DFT results

When KTaO3 (Pm-3m) is measured, the volume is 12.69 Å³/atom (298 K, diffraction). With PBE, we obtain for KTaO3 (R-3) an atomic volume of 15.7 Å³ per atom.
Calculations on MnCoFe3Ni3 (P-4m2) with MEAM (force field) yield an atomic volume of 11.6 Å³ per atom.